Computed values

Compound  Symmetry  System  measured  Method  Remark  Result
GaAlAsSb  P3m1  -  -  PBEsol  -  volume 25.7 Å³/atom
Heusler AlCo2Ti  -  uniaxially strained by +1% along [110]  -  SevenNet-l3i5 (machine-learned potential)  -  energy relative to the unstrained cell 0.501 meV/atom; uniaxial stress, positive in tension 1.308 GPa
KNaF2  R-3m, rhombohedral  -  -  HSE06  -  calculated smallest direct gap 8.147 eV
Pb3HgSe4  P4/mmm  -  -  HSE06  without LO-TO splitting  highest zone-center phonon 162 cm-1
ZnO  P42/mnm  -  ZnO (P63mc): volume 11.80 Å³/atom (diffraction)  PET-OMAD-S (machine-learned potential)  -  volume 12.3 Å³/atom
B19 IrMo  Pmma, orthorhombic  uniaxially strained by -3% along [001]  -  MVS  -  density of states within about 0.2 eV of the Fermi level 0.625 states/eV per atom; mean Fermi velocity 6.287 10⁵ m/s
AuRaSF  P4/nmm, tetragonal  -  -  HISS  -  calculated band gap 1.63 eV
HfSn2O6  P-31m  on the lattice of HfPt2O6  -  r²SCAN  -  mean distance to the nearest neighbour 2.037 Å; mean distance from the Sn site to its 6 nearest neighbours 2.033 Å
ZnIrCo2  P4/mmm, tetragonal  -  -  SevenNet-0 (machine-learned potential)  -  volume 12.4 Å³/atom
Co2FeAl  Fm-3m  -0.75% uniaxial strain along [111]  CoFe0.5Al0.5 (Pm-3m): ordered moment 2.68 μB (film, 10 nm, for Fe, 300 K, XMCD sum rules)  PBEsol  -  density of states within about 0.2 eV of the Fermi level 0.282 states/eV per atom; mean Fermi velocity 5.974 10⁵ m/s; spin polarisation near the Fermi level 53.55 %; largest spin moment on one atom 2.723 μB; energy relative to the unstrained cell 0.736 meV/atom; uniaxial stress, positive in tension -2.884 GPa
ScTe2  C2/m, monoclinic  -  -  AM05  -  calculated band gap 0.00 eV
Ga3InP2Sb2  R3m, rhombohedral  -  -  r²SCAN  -  volume 25.8 Å³/atom
Ti4Zr4Si3Ge  I4mm, tetragonal  -  -  r²SCAN  -  formation energy -0.83 eV/atom
WScMg2S3O3  P1, triclinic  -  -  SCAN+rVV10  doubtful: it includes the strain energy of another functional's geometry  formation energy -2.03 eV/atom
TiS3  Cmcm, orthorhombic  -  TiS3 (P21/m): highest zone-centre phonon 559 cm⁻¹ (Ag diatomic S-S stretch, Raman)  GFN1-xTB (tight binding)  doubtful: it relaxed to a cell whose proportions differ from the given one's by over 8%; without LO-TO splitting  highest zone-center phonon 484 cm-1
B4N2PAs  R3m, rhombohedral  -  -  SevenNet-l3i5 (machine-learned potential)  doubtful: it relaxed to a cell whose proportions differ from the given one's by over 8%; without LO-TO splitting  highest zone-center phonon 1088 cm-1